We ran RPBE on NiPd3Ge4 (space group Pm, no. 6) (at 2.5 GPa) and found that its density of states within about 0.2 eV of the Fermi level is 0.308 states/eV per atom.
We ran PBEsol on Sc2LuLaO6 (space group Pm, no. 6) and found that its electron effective mass is 1.33 electron masses.
We ran PBEsol on D03 GaFe3 and found that its density of states within about 0.2 eV of the Fermi level is 0.813 states/eV per atom, its mean Fermi velocity is 2.582 10⁵ m/s, its spin polarisation near the Fermi level is -41.72 % and its largest spin moment on one atom is 2.366 μB. Experiment gives it an ordered moment of 1.5 μB (for Fe, 298 K, site A).
We ran PET-MAD-S 1.6 (machine-learned potential) on ordered Ba0.5Ca0.5TaO3 (space group P4/mmm, no. 123) (at 3 GPa) and found that its volume is 12.9 Å³ per atom.
When zinc-blende GaSb (space group F-43m) (-2.4% uniaxial strain along [001]) is calculated with HSE06@PBE, the calculated band gap is 0.90 eV. In experiments on unstrained GaSb (cubic, F-43m), the band gap is 0.7 eV (300 K).
When WV2O6 (space group P42/mnm) is calculated with PBE+U, the formation energy is -2.44 eV per atom.
We ran Stillinger-Weber (force field) on 24R-ZnS (space group R3m) (+1% uniaxial strain along [0001]) and found that its volume is 19.8 Å³ per atom. When unstrained ZnS (16-layer polytype, P63mc) is measured, the volume is 19.78 Å³/atom (diffraction).
We ran PBEsol on Au3CuBi4 (space group P2/m) (on the lattice of Au3CuSn4) and found that its density of states within about 0.2 eV of the Fermi level is 0.372 states/eV per atom.
When lead iron tantalate (space group Fm-3m, no. 225) (spins alternating (111) planes) is calculated with PBEsol, the largest spin moment on one atom is 3.761 μB and the energy relative to the ferromagnetic start is -113.0 meV per Fe atom. Experimentally, Pb2FeTaO6 (alloy, R3m) has an ordered moment of 3.08 μB (for Fe, 10 K, neutron powder diffraction).
We ran PBE on a two-dimensional structure of Sc2SeTe2 (+1.2% uniaxial strain in its plane, at right angles to a shortest lattice vector) and found that its ionization energy is 5.39 eV.
We ran PBE on ordered SrHf0.5Ti0.5O3 (space group Amm2, no. 38) (-1% uniaxial strain along [010]) and found that its energy relative to the unstrained cell is 0.999 meV/atom and its uniaxial stress, positive in tension is -2.208 GPa.
When cubic BiRb3 is calculated with PBE+D3, the volume is 46.3 Å³ per atom.
When GaIn2PAs2 (space group Immm, no. 71) (at 2 GPa) is calculated with PBE, the density of states within about 0.2 eV of the Fermi level is 0.517 states/eV per atom.
When ordered PbS0.25Se0.75 (space group I4/mmm, no. 139) is calculated with PBEsol, the volume is 27.6 Å³ per atom.
When ordered NbS1.5Te0.5 (space group Imm2, no. 44) is calculated with optB88-vdW (remark: doubtful: it includes the strain energy of another functional's geometry), the formation energy is -1.02 eV per atom.
We ran PET-OMAD-S (machine-learned potential) on ZrHfAl4C5 (space group R3m, no. 160) and found that its shear modulus (Hill average) is 125.7 GPa, its Young's modulus (Hill average) is 307.8 GPa, its elastic constant C11 is 364.8 GPa, its elastic constant C12 is 128.0 GPa, its elastic constant C13 is 85.22 GPa and its elastic constant C33 is 354.6 GPa.
We ran MACE-MPA-0+D3(BJ) (machine-learned potential) on LuLaS2Cl2 (space group R3m, no. 160) (at 6 GPa) and found that its volume is 22.5 Å³ per atom.
When a two-dimensional structure of Ni2CdBr6 is calculated with PBE+U, the calculated band gap is 2.33 eV.
When 4H-zinc selenide (+1.2% biaxial strain in the (0001) plane) is calculated with SevenNet-0 (machine-learned potential), the volume is 24.0 Å³ per atom. When unstrained ZnSe (F-43m) is measured, the volume is 22.55 Å³/atom (diffraction).
When Ge3S4Se2 (space group P-3m1, no. 164) is calculated with PBE+D3(BJ), the formation energy is -0.28 eV per atom.
When Ga5CoY (space group P4/mmm, no. 123) is calculated with PBE, the volume is 17.5 Å³ per atom.
We ran PBE on cubic potassium hexachlorostannate and found that its volume is 29.8 Å³ per atom. In the lab, it shows a volume of 27.45 Å³/atom (diffraction).
We ran PBEsol on Hf3Si3N8 (space group R-3m, no. 166) and found that its formation energy is -1.20 eV per atom.
We ran GW (G0W0@PBE) on beta-H2CdO2 (+1% biaxial strain in the (0001) plane) and found that its calculated band gap is 3.43 eV. When H2CdO2 (P-3m1) is measured, the band gap is 4.45 eV (nanostructure, 40 nm, optical absorption).